Calculated properties

## CdZnSSe (R3m), +1% biaxial strain in the (0001) plane
HSE06@PBE results
theoretical smallest direct gap: 1.547 eV
lab value: Cd0.5Zn0.5S0.5Se0.5 (wurtzite, P63mc): band gap = 2.45 eV (film, 300 K, optical transmission)